We ran DFT-r2SCAN on MgTaOsAl (space group F4̄3m) and found that its SOC-corrected cohesive energy is 5.51 eV atom⁻¹.

When LaMgCrSnO6 (space group Pc) is calculated with r²SCAN+U, the average QTAIM atomic volume of La is 16.9 Å³, the average QTAIM atomic volume of Mg is 5.3 Å³, the average QTAIM atomic volume of Cr is 7.7 Å³, the average QTAIM atomic volume of Sn is 9.6 Å³ and the average QTAIM atomic volume of O is 12.8 Å³.

When Mn₃CoB₄ (space group Pm) is calculated with DFT-r2SCAN, the shear modulus of elasticity is 176 GPa, the Young's modulus is 430 GPa, the Poisson's coefficient ν is 0.22, the theoretical density is 6.79 g/cm3, the K is 257 GPa and the universal anisotropy index A^U is 0.27.

We ran DFT-r2SCAN on TiCoIn (space group Cmcm) and found that its ρλ along the worst axis is 47.4 ×10⁻¹⁶ Ω m².

When Tl₃TbTm₂Se₆ (space group C2/m) is calculated with r²SCAN+rVV10, the m*_DOS (electrons) is 2.4 mₑ, the electron effective density of states (Nc) at 300 K is 9.4e+19 cm^-3, the energy difference between the first and second conduction bands is 0.04 eV, the hole mass is 0.28 mₑ, the DOS effective mass m*_DOS (holes) is 0.31 mₑ and the VB effective density of states at 300 K is 4.4e+18 cm^-3.

When Fe₇Co₂ (space group P3̄m1) is calculated with DFT-r2SCAN, the total magnetic moment per atom is 2.45 μ_B/atom.

We ran r²SCAN+U on BaSr₇Cu₂Co₆O₂₄ (space group Amm2) and found that its 2p orbital population per O atom (occupied states) is 5.0 and its occupied O 2p band center relative to the Fermi level is -2.36 eV.

We ran DFT-r2SCAN on Ca₅V₃O₁₂(O₂) (space group P6₃/m) and found that its 3d orbital population per V atom (occupied states) is 3.0, its occupied V 3d band center relative to the Fermi level is -4.46 eV, its 2p orbital population per O atom (occupied states) is 4.9 and its occupied O 2p band center relative to the Fermi level is -3.44 eV.

We ran DFT-r2SCAN on ordered Cd₀.₅Zn₀.₅Se (space group R3m) and found that its Eg (r2SCAN, no SOC) is 1.23 eV. When Cd0.5Zn0.5Se (alloy, F-43m) is measured, the band gap is 2.1 eV (experimental value quoted from Adachi's 2009 compilation).

When Ba₃PbV₄O₁₄ (space group P1̄) is calculated with DFT-r2SCAN, the EFG tensor eigenvalue Vzz for Pb is -18.7 ×10²¹ V/m² and the η of the EFG at Pb is 0.90.

When Zn3V4(PO4)6 (space group P-1) is calculated with r²SCAN+U, the Pugh ratio (K/G) is 2.15, the longitudinal wave velocity is 7.52 km/s, the shear wave velocity is 4.03 km/s, the average elastic wave velocity vm is 4.50 km/s, the ΘD is 602 K and the minimal lattice thermal conductivity (k_min) is 1.8 W/(m·K).

When Y4Cu2S (space group C2/m) is calculated with DFT-r2SCAN, the total magnetic moment per atom is 0.00 μ_B/atom.

We ran r²SCAN+rVV10 on TlAgUSe3 (space group Cmcm) and found that its average Tl Bader charge is 0.61 e, its average Ag Bader charge is 0.17 e, its average U Bader charge is 1.95 e and its average Se Bader charge is -0.91 e.

When MgZr₂Pt₉ (space group P4/mmm) is calculated with DFT-r2SCAN, the electronic density of states N(EF) with SO coupling is 0.57 per eV per atom and the SOC-corrected cohesive energy is 5.88 eV atom⁻¹.

We ran r²SCAN+rVV10 on CsPH₂ (space group Imm2) and found that its electron effective mass m* is 0.63 mₑ.

We ran r²SCAN+U on Y₂W₂O₇ (space group C2/m) and found that its Curie-Weiss temperature θCW is 4.5 K.